According to HSE, SbCl5·H2O (space group P1) has a computed band gap of 3.56 eV. As measured, Sr2InTaO6 (P21/c) has a band gap of 3.84 eV (powder, diffuse reflectance). At the GGA-PBE level, tetragonal Sr2InTaO6 (space group No. 87) shows a computed band gap of 4.00 eV. At the r²SCAN level, YNiMn2O6 (space group Immm) shows a largest atomic moment of 2.96 μB, a magnetisation of 0.69 T, a size of the spin polarisation at Fermi level of 100 % and a lead of parallel spins over the best other order of -17 meV per magnetic atom. According to HSE, monoclinic ThZr2O6 (space group No. 15) has a computed band gap of 5.84 eV. At the r²SCAN level, triclinic NaBa2FeS4 (space group No. 2) shows a density of 3.80 g/cm³, an energy above competing phases of -2 meV/atom and a cohesive energy of 4.39 eV/atom. According to r²SCAN, Ta2V3Cu (space group P63/mmc) has a shear modulus of 78 GPa and a Young's modulus of 207 GPa. According to r²SCAN, hexagonal perovskite Ba5Ta4O15 has a density of 7.94 g/cm³, an energy above competing phases of -41 meV/atom and a cohesive energy of 6.84 eV/atom. Measurements on Sr2CuO3 (Immm) find a band gap of 1.5 eV (single-chain cuprate). At the GGA-PBE level, orthorhombic Sr2CuO3 (space group No. 71) shows a computed band gap of 0.26 eV. Measurements on AlPO4 (berlinite, P3121) find a shear modulus of 33 GPa (298 K, isotropic average, constant electric field). According to r²SCAN, low-cristobalite AlPO4 (space group C2221) has a shear modulus of 31 GPa and a Young's modulus of 50 GPa. According to HSEsol, CsNaBiF7 (space group R3m) has a computed least direct gap of 4.63 eV, a density of 4.89 g/cm³ and an energy above competing phases of 79 meV/atom. According to r2SCAN+rVV10, BaZrTe3 (space group Cmcm) has a magnetic moment of 0.00 μB per atom. According to r2SCAN+rVV10, trigonal BaAlSiH (space group No. 156) has a volume of 21.0 Å³ per atom.